Relaxed structures from a DFT study of interstitial Mo in Sc2O3 (Ia-3)

They can include metastable forms and reference structures, such as a clean host or a free molecule. Learned potentials proposed many of the starting structures, and made any amorphous part.

A periodic cell (MoO48Sc32, charge +3, net moment 3 μB), relaxed in DD-RSH-CAM:
81
Lattice="0 0 -9.8336 0 9.8336 0 9.8336 0 0" pbc="T T T"
O 6.22 3.556 -8.972
O 3.529 1.286 -8.901
O 1.398 6.236 -8.91
O 8.497 8.546 -8.916
O 5.835 6.248 -8.553
O 8.885 1.38 -8.541
O 0.93 3.545 -8.538
O 3.605 3.968 -8.46
O 3.998 8.439 -8.54
O 1.355 8.965 -8.531
O 6.212 0.913 -8.446
O 8.538 5.896 -8.263
Sc 0.15 7.524 -7.924
Sc 4.867 2.407 -7.752
Sc 6.827 4.761 -7.531
Sc 2.828 0.002 -7.385
Sc 7.704 0.002 -7.402
Sc 2.118 4.894 -7.403
Sc 0.02 2.41 -7.048
Sc 4.909 7.395 -7.047
O 1.277 0.902 -6.31
O 3.629 5.876 -6.3
O 6.199 8.909 -6.255
O 3.958 1.373 -6.221
O 5.841 3.513 -6.242
O 8.542 4.081 -6.228
O 0.831 6.222 -6.209
O 8.849 8.258 -6.213
Mo 8.601 6.144 -6.15
O 8.451 1.282 -5.881
O 1.428 3.562 -5.873
O 6.488 6.206 -5.902
O 3.531 8.535 -5.867
Sc 0.014 0.014 -4.893
Sc 4.873 0.04 -4.912
Sc 2.485 2.062 -4.923
Sc 7.348 2.793 -4.901
Sc 4.897 4.887 -4.904
Sc 2.502 7.042 -4.897
Sc 7.221 7.918 -4.768
Sc 0.283 4.628 -4.634
O 8.523 6.202 -4.087
O 6.291 1.307 -3.974
O 3.527 3.631 -3.99
O 1.367 8.532 -3.988
O 0.928 1.385 -3.637
O 8.878 3.483 -3.568
O 6.213 3.981 -3.551
O 4.01 6.304 -3.64
O 5.78 8.525 -3.563
O 3.613 0.956 -3.533
O 1.35 5.867 -3.49
O 8.509 8.903 -3.519
Sc 4.909 2.457 -2.805
Sc 0.017 7.397 -2.799
Sc 2.113 0.003 -2.463
Sc 6.999 0.045 -2.413
Sc 2.849 4.916 -2.433
Sc 7.703 4.891 -2.416
Sc 9.829 2.427 -2.068
Sc 4.909 7.379 -2.09
O 8.531 0.953 -1.379
O 1.281 3.983 -1.39
O 6.21 5.86 -1.387
O 3.626 8.895 -1.389
O 5.85 1.383 -1.292
O 3.955 3.527 -1.305
O 8.87 6.293 -1.289
O 0.944 8.454 -1.313
O 1.385 1.299 -0.962
O 3.539 6.214 -0.959
O 8.441 3.633 -0.908
O 6.305 8.533 -0.92
Sc 2.504 7.746 -0.051
Sc 0.006 0.038 -0.046
Sc 4.912 -0.001 -0.006
Sc 7.366 2.083 -0.008
Sc 2.455 2.798 -0.009
Sc 0.024 4.898 -0.02
Sc 4.871 4.906 -0.044
Sc 7.35 7.04 -0.009
